Simulation summary

We ran PET-OMAD-S (machine-learned potential) on body-centered cubic elemental rubidium and found that its V/N is 84.5 Å³/atom. When it is measured, the volume is 88.70 Å³/atom (90 K, diffraction).
We ran r²SCAN+D3(BJ) on rhombohedral bismuth trisulfide (R-3m) (ε_biax = -0.75% in the (0001) plane) and found that its V/N is 25.9 Å³/atom. In experiments on unstrained Bi2S3 (Pnma), the volume is 25.11 Å³/atom (diffraction).
We ran GGA-PBEsol on AuInO2 (R-3m) (-1% uniaxial strain along [11-20]) and found that its V/N is 14.6 Å³/atom.
We ran GGA-PBEsol on rhombohedral Co3PtSi4 (R3) and found that its V/N is 11.5 Å³/atom.
We ran PBE+D3(BJ) on wurtzite gallium(III) arsenide (P63mc) (ε_biax = +1.2% in the (0001) plane) and found that its V/N is 23.6 Å³/atom. Experimentally, unstrained GaAs (F-43m) has a volume of 22.59 Å³/atom (diffraction).
When cubic ordered In0.5Al0.5P (F-43m) is calculated with r²SCAN+D3(BJ), the V/N is 22.7 Å³/atom.
We ran GGA-PBEsol on C54-titanium disilicide (P = 12 GPa) and found that its V/N is 12.9 Å³/atom. As measured, TiSi2 (Fddd) at ambient pressure has a volume of 14.14 Å³/atom (diffraction).
We ran DFT-LDA on α-ditantalum carbide and found that its V/N is 13.4 Å³/atom. Measurements on Ta2C (P-3m1) find a volume of 13.77 Å³/atom (293 K, diffraction).
When cotunnite (lead dichloride) (ε_biax = +3.6% in the (010) plane) is calculated with GGA-PBE, the V/N is 29.4 Å³/atom. Measurements on unstrained PbCl2 (Pnma) find a volume of 25.91 Å³/atom (diffraction).
We ran PET-OMat-S (machine-learned potential) on NiIr2 (Immm) and found that its V/N is 13.4 Å³/atom.
We ran GGA-PBE on wurtzite cadmium(II) sulfide (P63mc) and found that its V/N is 26.3 Å³/atom. Experiment gives it a volume of 25.12 Å³/atom (diffraction).
When rhombohedral ZrMoN2 (R-3m) (ε_biax = +0.75% in the (10-10) plane) is calculated with PET-OMat-S (machine-learned potential), the V/N is 11.1 Å³/atom.
We ran DFT-LDA on hexagonal graphite (carbon) and found that its V/N is 8.5 Å³/atom. As measured, it has a volume of 8.82 Å³/atom (diffraction).
When cubic In3O4 (Fd-3m) is calculated with GGA-PBE, the V/N is 14.8 Å³/atom.
We ran MACE-MPA-0+D3(BJ) (machine-learned potential) on willemite-II trisilicon tetranitride and found that its V/N is 9.6 Å³/atom. Experimentally, Si3N4 (P63/m) has a volume of 10.39 Å³/atom (150 K, diffraction).
We ran GGA-PBEsol on monoclinic GeSiSb2O (Cc) and found that its V/N is 23.7 Å³/atom.
We ran PET-OMAD-S+D3(BJ) (machine-learned potential) on zinc-blende InP (F-43m) (+1% biaxial strain in the (001) plane) and found that its V/N is 24.9 Å³/atom. When unstrained InP (F-43m) is measured, the volume is 25.03 Å³/atom (diffraction).
When In4P3Sb (P3m1) is calculated with GFN1-xTB (tight binding), the V/N is 28.3 Å³/atom.
We ran CHGNet 0.3.0 (machine-learned potential) on tetragonal LiCr2InF8 (I422) and found that its V/N is 12.4 Å³/atom.
When rhombohedral MgIn2As2 (R-3m) is calculated with GGA-PBE, the V/N is 25.8 Å³/atom.
When tetragonal ordered Sr0.5Ca0.5TiO3 (I-42m) (P = 4 GPa) is calculated with PET-MAD-S 1.6+D3(BJ) (machine-learned potential), the V/N is 11.2 Å³/atom.
When hexagonal YMn3V3Ge6 (P6mm) is calculated with PET-OMat-S (machine-learned potential), the V/N is 15.0 Å³/atom.
When K2NiF4-type distrontium stannate (I4/mmm) is calculated with GGA-PBE, the V/N is 15.7 Å³/atom.
When monoclinic HfZr4WN6 (Pm) is calculated with GGA-PBEsol, the V/N is 11.4 Å³/atom.